* C15 Zn2Zr [Fd-3m]: mBEEF calculated Eg 0.00 eV; vs experiment: band gap 0 eV (a metal, no gap)
* monoclinic C2H12B2N2 [P21/c], at 2 GPa: HSE06+D3 calculated Eg 7.64 eV
* ScBr2I [C2/m], +2.4% biaxial strain in the (001) plane, other dimensions held: RS-DDH calculated Eg 4.42 eV
* Ca3GeO [Imma], +2.25% uniaxial strain along [010], other dimensions held: r²SCAN50 calculated Eg 2.35 eV; vs experiment: unstrained Ca3GeO (Imma): band gap 0.8 eV (powder, diffuse reflectance)